Calculated properties

HSE06 predicts that the (0 0 1) surface of cubic FeSeS [P2_13] (13.8 Å thick) has a theoretical direct band gap of 2.569 eV.
SOGGA gives Zn2NBr [Pna21] a theoretical direct band gap of 1.968 eV. Experimentally, it has a band gap of 3.28 eV.
HSE06 gives the (010) surface of CdZn3S4 [Pmn21] (13.4 Å film) a theoretical direct band gap of 2.661 eV. When Cd0.25Zn0.75S (alloy, P63mc) is measured, the band gap is 3.2 eV (film, optical absorption).
HSE06+D3 predicts that an atomically thin sheet of tetragonal Sr2ZnO2I2 [I4/mmm] (2L) has a theoretical direct band gap of 4.109 eV.
r2SCAN+D3(BJ)-ATM+SOC gives the (1 1 0) surface of tetragonal In2GeTe [I-42d] (9.0 Å thick) a theoretical direct band gap of 1.084 eV.
HSE06 gives the (1 1 0) surface of cubic Fr2PdH6 [Fm-3m] (6.4 Å thick) a theoretical direct band gap of 4.436 eV.
PBEsol predicts that the (0 1 0) surface of orthorhombic ordered In0.5Ga0.5Sb [Pmc2_1] (7.7 Å thick) has a theoretical direct band gap of 0.584 eV. Experimentally, bulk In0.5Ga0.5Sb (alloy, F-43m) has a band gap of 0.43 eV.
HSE06 predicts that the (100) surface of Cs2PtHgBr6 [I4/mmm] (15.6 Å film) has a theoretical direct band gap of 2.108 eV.
HSE06 gives the (110) surface of Cu2GeSe3 [Cmc21] (11.7 Å film) a theoretical direct band gap of 1.453 eV. Measurements on bulk Cu2GeSe3 (Imm2) find a band gap of 0.8 eV.
HSE06 predicts that the (10-10) surface of rhombohedral tellurium trioxide [R-3c] (7.2 Å thick) has a theoretical direct band gap of 2.412 eV.
r2SCAN+rVV10 gives the (11-20) surface of hexagonal LaNiSb [P6_3/mmc] (8.7 Å thick) a theoretical direct band gap of 0.316 eV.
HISS predicts that the (11-20) surface of trigonal SrZn2F6 [P-31m] (8.0 Å thick) has a theoretical direct band gap of 7.723 eV.
HSE06 predicts that the (110) surface of Pb2SnS3 [Pmmn] (11.7 Å film) has a theoretical direct band gap of 1.437 eV.
PBEsol gives the (0 1 0) surface of orthorhombic ordered Sc0.6In0.2Ga0.2N [Imm2] (9.0 Å thick) a theoretical direct band gap of 0.924 eV.
HISS predicts that the (0 0 1) surface of monoclinic yttria (14.0 Å thick) has a theoretical direct band gap of 2.393 eV. Experiment gives bulk Y2O3 (Ia-3) a band gap of 5.6 eV (approximate value).
LDA gives a (001)-cut slab of CsLiPbSe2 (~10 Å thick, indexed on the ordered crystal's axes, outermost Cs replaced by K) a theoretical direct band gap of 1.612 eV.